Simulation summary

9R Li by r2SCAN, with independent particles → k (film, λ = 365 nm) 1.63, n (film, λ = 365 nm) 0.16
hexagonal Ti3Si in P63/mmc, hexagonal by r2SCAN → crystallographic density Dx 4.61 g cm⁻³, energy above the convex hull of competing phases 59 meV atom⁻¹, cohesive energy (E_coh) 5.16 eV atom⁻¹, DOS at EF 0.82 per eV per atom
rhombohedral CdAuRb2 in R3m, rhombohedral by the Boltzmann equation for a metal (on r2SCAN's electron-phonon coupling, with PBEsol's spin-orbit correction) (remark: relaxed again to a c axis 8% longer than its try's) → r2SCAN electron mean free path at room temperature, including any spin-orbit correction 12.5 nm, r2SCAN electron-phonon resistivity at room temperature, SOC-corrected where applicable 21.39 μΩ-cm
B20 RuSi by PBE0 → calculated Eg (direct) 1.54 eV, crystallographic density Dx 8.35 g cm⁻³, energy above the convex hull of competing phases -114 meV atom⁻¹ [experiment: band gap 0.26 eV (electrical transport), density 8.3 g/cm³ (cubic, T^4)]